DFT results

Mg₂SnGeN₄ in Pmn2₁ by LDA -> energy of formation -0.75 eV per atom
MoAl₃ in Fmmm by PBEsol -> volume 14.8 Å³ per atom [measured: MoAl3 (Cm): volume = 15.11 Å³/atom (diffraction)]
FeSi-type PtAl, +3.6% uniaxial strain along [111] by r2SCAN-L -> volume 14.9 Å³ per atom
AlGaTe₂ in P4/mmm by HSE06 -> density of states within about 0.4 eV of the Fermi level 0.340 states/eV per atom, highest zone-centre vibration of the computed cell 148.2 cm⁻¹
2H-tungsten disulphide in P6₃/mmc, -1.5% uniaxial strain along [1-100] by HSE06+D3(BJ) -> calculated band gap 1.58 eV [measured: unstrained WS2 (P63/mmc): band gap = 1.4 eV (bulk, indirect)]
MgZrNi₂ in Fm3̄m by PBEsol -> lowest optical phonon at the zone centre (negative if imaginary) 120.1 cm⁻¹
Cs₂PbZn₂O₄ in C2/m by BLYP -> mean electron mass 0.89 electron masses
AsSeBr in P6₃mc by rev-vdW-DF2 -> mean electron mass 0.40 electron masses
CaCo2SiSb in Fmm2 by HISS -> calculated band gap 0.00 eV
Ba2LaTaO6 in C2/m by PBEsol (remark: without LO-TO splitting) -> top optical phonon 773 cm⁻¹
Ba₂IrZnO₆ in Fm3̄m, -1% biaxial strain in the (001) plane by PET-OMat-S (machine-learned potential) (remark: not the ground state) -> volume 13.7 Å³ per atom
LuWO₄ in P2/c, +2.4% biaxial strain in the (010) plane by r2SCAN+D3(BJ) -> volume 11.9 Å³ per atom
B₆NP₅ in Pmm2 by r²SCAN -> hole mass (harmonic mean over directions) 0.277 m_e
BaSrMoWO₈ in I4̄m2 by HSE06+BSE -> binding energy of the lowest direct exciton 2.248 eV, energy of the lowest bright exciton 3.650 eV, refractive index at 589 nm with excitons 1.848
CdZn₂Se₃ in Imm2, at 1 GPa by r²SCAN -> longest distance from Se to its first shell of neighbours 2.637 Å, change in volume -1.584 %
GaAlNAs in P2221 by r²SCAN (remark: doubtful) -> electron-phonon coupling constant λ 0.168, electrons' mean free path at 300 K 16.27 nm